Computed values

1. Mo1 Si4 Ti3 (space group Pm, no. 6): LDA electronic density of states near the Fermi level (within about 0.2 eV) 0.605 states/eV per atom
2. B1 Ga1 Ir3 (space group R-3m, no. 166): r2SCAN electronic density of states near the Fermi level (within about 0.2 eV) 0.689 states/eV per atom
3. Au1 Cu1 Sn1 (space group I4/mmm, no. 139), under uniaxial strain of +3.6% in the [100] direction, other dimensions fixed: r2SCAN electronic density of states near the Fermi level (within about 0.2 eV) 0.297 states/eV per atom, strain-induced change in total energy 9.010 meV atom⁻¹, σ (uniaxial, tension positive) 4.288 GPa
4. RuCoNi2 (space group Imm2), +1.5% uniaxial strain along [001]: PBEsol electronic density of states near the Fermi level (within about 0.2 eV) 1.465 states/eV per atom, Fermi-surface average of v_F 2.217 10⁵ m/s, spin polarization P close to the Fermi level -14.16 %, highest spin moment of any atom 1.558 Bohr magnetons, strain-induced change in total energy 2.059 meV atom⁻¹, σ (uniaxial, tension positive) 4.367 GPa
5. Al5 Cu3 Pt2 (space group P4/mmm, no. 123): HSE06 electronic density of states near the Fermi level (within about 0.2 eV) 0.203 states/eV per atom
6. rhombohedral DyOF: r2SCAN electronic density of states near the Fermi level (within about 0.2 eV) 1.803 states/eV per atom, spin polarization P close to the Fermi level -100 %, highest spin moment of any atom 4.910 Bohr magnetons
7. YAgCuPb (space group F-43m): vdW-DF3-opt1 electronic density of states near the Fermi level (within about 0.2 eV) 0.336 states/eV per atom, Fermi-surface average of v_F 8.544 10⁵ m/s, G_VRH 18.19 GPa, Young's modulus (Voigt–Reuss–Hill average) 50.79 GPa, C11 89.70 GPa, C12 76.96 GPa
8. Ag1 Cu4 Ir1 (space group P3m1, no. 156), +1% uniaxial strain parallel to [11-20]: LDA (remark: doubtful: the average over energy may be far from the value at the Fermi level itself, and can even change the other way) electronic density of states near the Fermi level (within about 0.2 eV) 0.497 states/eV per atom
9. Co1 Cu4 Zr1 (space group F-43m, no. 216): PBEsol electronic density of states near the Fermi level (within about 0.2 eV) 0.839 states/eV per atom, spin polarization P close to the Fermi level -33.94 %, highest spin moment of any atom 0.746 Bohr magnetons
10. Cu1 O3 Ru1 (space group R-3, no. 148), with the lattice vectors of FeCuO3: optPBE-vdW electronic density of states near the Fermi level (within about 0.2 eV) 0.689 states/eV per atom
11. Sc2Ti2WAl3 (space group I-4m2): LDA electronic density of states near the Fermi level (within about 0.2 eV) 0.615 states/eV per atom
12. Ga5 Rh1 U1 (space group P4/mmm, no. 123): PBEsol electronic density of states near the Fermi level (within about 0.2 eV) 0.627 states/eV per atom
13. Ga4 Mo1 V1 Zr1 (space group I-4m2, no. 119): r²SCAN+SOC electronic density of states near the Fermi level (within about 0.2 eV) 0.521 states/eV per atom
14. Au1 Pd1 Sc1 (space group P4/mmm, no. 123): TM electronic density of states near the Fermi level (within about 0.2 eV) 0.588 states/eV per atom
15. F6 Nb1 Zn1 (space group Fm-3m, no. 225), (001)-plane biaxial strain: -1.5%: PBEsol (remark: doubtful: the average over energy may be far from the value at the Fermi level itself, and can even change the other way) electronic density of states near the Fermi level (within about 0.2 eV) 1.800 states/eV per atom
16. Ge1 Ir1 (space group P63/mmc, no. 194): LDA electronic density of states near the Fermi level (within about 0.2 eV) 0.352 states/eV per atom, Fermi-surface average of v_F 8.470 10⁵ m/s, structural energy difference relative to the Pnma form 65.16 meV atom⁻¹
17. Ag2 Mg1 Sc1 (space group P4/mmm, no. 123): r2SCAN electronic density of states near the Fermi level (within about 0.2 eV) 0.543 states/eV per atom, Fermi-surface average of v_F 6.090 10⁵ m/s, G_VRH 30.89 GPa, Young's modulus (Voigt–Reuss–Hill average) 81.55 GPa, C11 94.16 GPa, C12 63.21 GPa
18. Cu1 Ga1 Pt1 Sc1 (space group F-43m, no. 216): vdW-DF3-opt1 electronic density of states near the Fermi level (within about 0.2 eV) 0.488 states/eV per atom, Fermi-surface average of v_F 5.577 10⁵ m/s
19. AlB2-type CrB2: SCAN electronic density of states near the Fermi level (within about 0.2 eV) 0.373 states/eV per atom, Fermi-surface average of v_F 3.478 10⁵ m/s, spin polarization P close to the Fermi level 65.66 %, highest spin moment of any atom 2.189 Bohr magnetons; vs experiment: ordered moment 0.5 μB (hexagonal C32 (AlB2-type), single crystal, for Cr, neutron scattering)
20. C1 Hf1 Si1 Ti1 (space group Pm, no. 6), (100)-plane biaxial strain: +2%: r2SCAN electronic density of states near the Fermi level (within about 0.2 eV) 0.375 states/eV per atom, strain-induced change in total energy 11.14 meV atom⁻¹, half-trace of the in-plane stress tensor (compression negative) 6.064 GPa
21. Cd4 Se4 Sn1 Te1 (space group R3m, no. 160), (0001)-plane biaxial strain: +2.4%: PBEsol electronic density of states near the Fermi level (within about 0.2 eV) 0.148 states/eV per atom, strain-induced change in total energy 7.905 meV atom⁻¹, half-trace of the in-plane stress tensor (compression negative) 2.224 GPa
22. C4 Co1 Fe1 Mn2 (space group I-4, no. 82): LDA electronic density of states near the Fermi level (within about 0.2 eV) 0.515 states/eV per atom, spin polarization P close to the Fermi level -79.02 %, highest spin moment of any atom 0.545 Bohr magnetons
23. Ag2 Pd1 Sn1 (space group P3m1, no. 156): LDA electronic density of states near the Fermi level (within about 0.2 eV) 0.316 states/eV per atom
24. As2 Ni2 Zr1 (space group I4/mmm, no. 139), with the lattice vectors of ZrNi2P2: LDA electronic density of states near the Fermi level (within about 0.2 eV) 0.374 states/eV per atom
25. HfRh5 (space group Cmmm): OFR2 electronic density of states near the Fermi level (within about 0.2 eV) 1.124 states/eV per atom
26. Mg1 Sc2 Zr1 (space group P4/mmm, no. 123): HSE06 electronic density of states near the Fermi level (within about 0.2 eV) 0.581 states/eV per atom, Fermi-surface average of v_F 3.764 10⁵ m/s
27. Ge1 O1 Ti3 (space group Pm-3m, no. 221): HSE06 electronic density of states near the Fermi level (within about 0.2 eV) 0.462 states/eV per atom, spin polarization P close to the Fermi level -4.27 %, highest spin moment of any atom 0.843 Bohr magnetons
28. Ba2 Ga1 O4 (space group I4/mmm, no. 139): r²SCAN+D4 electronic density of states near the Fermi level (within about 0.2 eV) 1.251 states/eV per atom
29. Al3 Ir2 Pd1 Zr3 (space group P-62m, no. 189): LDA electronic density of states near the Fermi level (within about 0.2 eV) 0.428 states/eV per atom
30. Hf2Nb2Ge3 (space group R-3m): rMS-RPBEl electronic density of states near the Fermi level (within about 0.2 eV) 0.349 states/eV per atom
31. H1 In1 S1 (space group P-6m2, no. 187), with the lattice vectors of ScSH: WC electronic density of states near the Fermi level (within about 0.2 eV) 0.295 states/eV per atom, Fermi-surface average of v_F 5.508 10⁵ m/s
32. ScTaPt4Ga2 (space group P-6m2), at 3 GPa: LDA electronic density of states near the Fermi level (within about 0.2 eV) 0.454 states/eV per atom